PBEsol run on AgCu2Ga in P4/mmm finished: volume per atom = 13.5 Å³ per atom
r2SCAN+SOC run on Ga2MgRh2Y in P-3m1 finished: volume per atom = 17.6 Å³ per atom
PET-MAD-S 1.6+D3(BJ) (machine-learned potential) run on Cl6RaSn in R-3 finished: volume per atom = 26.8 Å³ per atom
r2SCAN run on Ag3AlB8 in P6/mmm finished: volume per atom = 10.1 Å³ per atom
r2SCAN run on Cu2O5Sr3 in Cmmm finished: volume per atom = 13.8 Å³ per atom
r2SCAN run on Al2Cu2PtRu in Fmm2 finished: volume per atom = 13.9 Å³ per atom
BEEF-vdW run on MoN6W5 in P3m1, ε_biax = +2% in the (0001) plane finished: volume per atom = 12.2 Å³ per atom
HSE06 run on Ag2Au4Cd3 in C2/m, ε_biax = -0.8% in the (010) plane finished: volume per atom = 18.6 Å³ per atom
rev-vdW-DF2 run on Cl6W in R-3, 1.5 GPa finished: volume per atom = 23.0 Å³ per atom [observed: Cl6W (R-3) at ambient pressure: volume 25.50 Å³/atom (diffraction)]
PET-MAD-S 1.6 (machine-learned potential) run on Ga2Al2NAs3 in P-4m2 finished: volume per atom = 19.5 Å³ per atom
r2SCAN run on Au3Ga6Pd in P3m1 finished: volume per atom = 18.3 Å³ per atom
r2SCAN+D3(BJ) run on hexagonal close-packed Ar, 4 GPa finished: volume per atom = 26.0 Å³ per atom
PBEsol run on RbSrCl3 in P4/mbm finished: volume per atom = 32.9 Å³ per atom
PET-MAD-S 1.6+D3(BJ) (machine-learned potential) run on Mo3S6Se2W in Imm2, 1 GPa finished: volume per atom = 18.1 Å³ per atom
rev-vdW-DF2 run on Cl in Cmce, +1.5% uniaxial strain along [100] finished: volume per atom = 25.8 Å³ per atom [observed: unstrained Cl (Cmce): volume 27.89 Å³/atom (55 K, diffraction)]
r2SCAN+D3(BJ) run on NbPt4Se8Te2 in P3m1 finished: volume per atom = 22.4 Å³ per atom